First-principles data

crystal, space group, system, functional, work function [eV], experiment
trigonal Fe₃Co₄Ge₂ (iron cobalt germanide), "P3̄m1, trigonal", "(0001) facet, slab thickness = 7.4 Å", r²SCAN, 4.3, -
rhombohedral AuSn₂Bi intermetallic, "R3m, rhombohedral", "(112̄0) facet, slab thickness = 8.5 Å", WC, 4.0, -
orthorhombic HfMoGe (hafnium molybdenum germanide), "Pnma, orthorhombic", "(001) facet, slab thickness = 4.1 Å", optB86b-vdW, 4.5, -
ScZrGe4, Amm2, "(010) surface, 7.6 Å film", r²SCAN, 4.4, -
hexagonal Sr₃PdSn₃Bi₂ intermetallic, "P6̄2m, hexagonal", "(101̄0) facet, slab thickness = 21.2 Å", r2SCAN+SOC, 2.8, -
monoclinic Pt₃Ge₂Si₂, "C2/m, monoclinic", "(001) facet, slab thickness = 10.0 Å", GGA-PBEsol, 4.6, -
WTe2, Pmn21, "sheet, 1 layer", mBEEF, 4.7, "WTe2 (Pmn21): work function = 4.9 eV ((001) face, laser ARPES)"
Pd4CuIn, C2/m, "(110) surface, 10.4 Å film", LDA, 4.9, -
YbAuSb (ytterbium gold antimonide), -, "slab model of the (101̄0) surface, approximately 8 Å thick, with Pd on the outermost Au sites", r²SCAN, 4.7, -
MgScNi intermetallic, -, "slab model of the (001) surface, ca. 8 Å thick, in the ordered crystal's own setting, outermost Mg sites occupied by Cd", r²SCAN, 3.7, -
rhombohedral CoNi intermetallic, "R3̄m, rhombohedral", "(101̄1) facet, slab thickness = 8.5 Å", HSE, 4.1, -
tetragonal TaMo₈ intermetallic, "I4/mmm, tetragonal", "(110) facet, slab thickness = 6.7 Å", HISS, 4.8, -
La₂ScGe₂ (lanthanum scandium germanide), -, "slab model of the (100) surface, ca. 8 Å thick, in the ordered crystal's own setting, outermost La sites occupied by Lu", HSE, 3.2, -
Ta3Ni4, I4/mmm, "(100) surface, 6.3 Å film", GGA-PBEsol, 4.2, -
tetragonal YTi₂Co₃ intermetallic, "P4/mmm, tetragonal", "(110) facet, slab thickness = 8.4 Å", r2SCAN+rVV10, 3.8, -
monoclinic HfZrN₂ (hafnium zirconium nitride), "C2/m, monoclinic", "(010) facet, slab thickness = 6.3 Å", GGA-PBEsol, 3.9, -